At the DFT (PBEsol) level, a neutral Y-on-Sc antisite in monoclinic In2ScYN4 (P2/m, monoclinic) (32-atom cell, from the pure elements) shows an E_f of 0.2 eV. According to HSE06 hybrid DFT, a neutral Pt vacancy (4-fold site) in Ca2RhPt3Ga4 (P-4m2) (30-atom cell) has a mean density of states in a window of roughly ±0.4 eV centred on E_F of 0.339 states/eV per atom. At the SevenNet-l3i5 (machine-learned potential) level, cubic PtCaGe (P2_13, cubic) shows a formation energy per atom of -0.9 eV/atom. According to HSE06 hybrid DFT, tetragonal Sn2InAg (110) (P4/mmm, tetragonal) (9.3 Å film) has a computed band gap of 0.0 eV. According to r²SCAN+rVV10, Ga replacing Pb in orthorhombic Pb2RbBr5 (Fmmm, orthorhombic) (1 in 8) has a computed largest gap near E_F of 1.681 eV and a computed electronic gap between occupied and empty levels of 0.973 eV. In the lab, undoped Pb2RbBr5 (tetragonal layered, I4/mcm) shows an optical gap of 3.51 eV (powder, optical absorption spectroscopy). At the r2SCAN meta-GGA level, a neutral Ga-on-W antisite in tetragonal GaCo2W (P4/mmm, tetragonal) (32-atom cell) shows an average outward relaxation of the first-neighbor shell around the defect of -0.005 angstrom and a largest displacement of a host atom of 0.024 angstrom. According to BLYP, PtAg3 (Pm-3m) has a mean density of states in a window of roughly ±0.4 eV centred on E_F of 0.320 states/eV per atom. According to DFT (PBEsol), a neutral interstitial H atom in rhombohedral NiMgO3 (R-3, rhombohedral) (40-atom cell) has a total magnetization of the cell of 1 Bohr magnetons and a maximum site-projected spin moment of 0.692 Bohr magnetons. At the DFT (PBEsol) level, CaLaPdAu (F-43m) shows a mean density of states in a window of roughly ±0.2 eV centred on E_F of 0.599 states/eV per atom, a ⟨v_F⟩ of 5.653 10⁵ m/s, a Hill shear modulus of 23.79 GPa, a VRH Young's modulus of 64.21 GPa, a second-order elastic constant C11 of 103.0 GPa and a second-order elastic constant C12 of 55.44 GPa. According to DFT (PBEsol), orthorhombic In2IrBa (110) (Cmcm, orthorhombic) (8.2 Å film) has a surface energy of 1.0 J/m^2. At the r2SCAN meta-GGA level, monoclinic Pd8Pt2Rh (001) (C2/m, monoclinic) (11.8 Å film) shows a surface energy of 2.0 J/m^2. At the BEEF-vdW level, tetragonal Co2CaP2 (100) (P4/nmm, tetragonal) (15.4 Å film) shows an E_vac − E_F of 4.1 eV. At the HSE06 hybrid DFT level, rhombohedral ReSc6O12 (R-3, rhombohedral) shows a computed largest gap near E_F of 1.823 eV, a computed electronic gap between occupied and empty levels of 1.587 eV and a maximum site-projected spin moment of 0.549 Bohr magnetons. According to r2SCAN meta-GGA, monoclinic Sn2Ni2Sr2N (C2/m, monoclinic) has a computed band gap of 0.0 eV. At the DFT (PBEsol) level, Cs2Tl3Cl5 (C2/m) (remark: without LO-TO splitting) shows a highest Γ-point phonon frequency of 153 cm⁻¹. According to r2SCAN meta-GGA, Mn substituting for Mg (next to 12 Mg) in Mg7Sb (Fm-3m) (1 in 28) has an a-axis lattice constant of 8.927 angstrom, an average distance from the dopant site to its 12 nearest neighbors of 3.096 angstrom and a change in average atomic volume of -1.179 %.